compound; symmetry; system; theory; remark; result; expt.
Ti2SbS; R3m; -; r2SCAN; -; "in-plane ρ_0 × λ (⊥ c) 12.80 10⁻¹⁶ Ω m²; out-of-plane (c-axis) ρλ product 13.92 10⁻¹⁶ Ω m²"; -
tetragonal PbTiO3; P4mm; -; LDA+U; -; computed electronic band gap 2.17 eV; -
In3AlP2Sb2; Cm; -; r2SCAN; -; hole effective mass (harmonic mean over directions) 0.126 m0; -
WReS3Te; P3m1; -; r²SCAN+D3(BJ); -; "ρ_calc 8.539 g/cm³; mean NN distance 2.452 angstrom; lattice constant a 3.195 angstrom; unit-cell edge length c 13.06 angstrom; mean W-site bond distance (CN = 6) 2.411 angstrom"; -
LaZrBiO6; P312; -; LDA; -; computed electronic band gap 1.91 eV; -
B7NAs6; R3; -; r2SCAN; -; hole effective mass (harmonic mean over directions) 0.340 m0; -
β-Ge3N4; -; 5 GPa; r2SCAN; -; "lattice constant a 7.976 angstrom; unit-cell edge length c 3.058 angstrom; ρ_calc 5.399 g/cm³; mean NN distance 1.820 angstrom; shortest N–X distance (X in the first shell) 1.818 angstrom; distance from nitrogen to the furthest atom in its first coordination sphere 1.831 angstrom"; "Ge3N4 (phase not stated) at ambient pressure: density 5.25 g/cm³ (300 K); Ge3N4 (β, P63/m) at ambient pressure: a = 8.032, c = 3.078 Å"
Pb3Ge5; R3m; -; HSE06; doubtful: it includes the strain energy of another functional's geometry; formation energy per atom 0.22 eV per atom; -
Ta2Mo3; R-3m; on the lattice of V2Mo3; HSE06; -; DOS near E_F (about ±0.2 eV) 0.368 states/eV per atom; -
Cu6SnTeSe4S4; Imm2; -; r²SCAN+rVV10; -; volume per atom 20.5 Å³/atom; -
FeRu2Al; R-3m; -; PET-OMat-S (machine-learned potential); -; K_0 216 GPa; -
FeB; P-6m2; biaxial ε_∥ = +0.75%, (11-20) plane; HSE06; -; volume per atom 7.9 Å³/atom; unstrained FeB (Pnma): volume 8.23 Å³/atom (300 K, diffraction)
Ti2Ta2SeS; Imma; -; r²SCAN+D3(BJ); -; formation energy per atom -0.98 eV per atom; -
In2Al2PSb3; P-4m2; -; r²SCAN+SOC; -; formation energy per atom -0.27 eV per atom; -
V2CN; P3m1; -; PBEsol; -; K_0 332 GPa; -
AcZn2VN4; I-42m; -1% [001] uniaxial strain; PBEsol; without LO-TO splitting; highest Γ-point phonon frequency 777 cm^-1; -
ordered Rb0.6Li0.4I; Immm; -; PBEsol; -; "lowest zone-centre optic mode frequency (negative when imaginary) 23.65 cm^-1; ε_∞ (isotropic average) 3.441; long-wavelength refractive index n_∞ averaged over polarisation directions 1.855"; -
B5P3AsSb; R3m; -; HSE06; -; computed electronic band gap 0.80 eV; -
CsK2BiF6; R3; 1.5 GPa; PBEsol; -; volume per atom 20.5 Å³/atom; -
Ba4Sr2Te5S; Cm; -; r2SCAN; doubtful; average electron effective mass 0.39 m0; -
LiCrO2; Cmcm; -; PBEsol; -; formation energy per atom -2.07 eV per atom; -
CaAlAsO; P63mc; -; PBEsol; -; K_0 72 GPa; -
InAl3P3Sb; Amm2; -; r2SCAN; -; volume per atom 23.8 Å³/atom; -
Mg2AgAl; P63/mmc; in the unit cell of Mg2PdAl; optB88-vdW; -; DOS near E_F (about ±0.2 eV) 0.277 states/eV per atom; -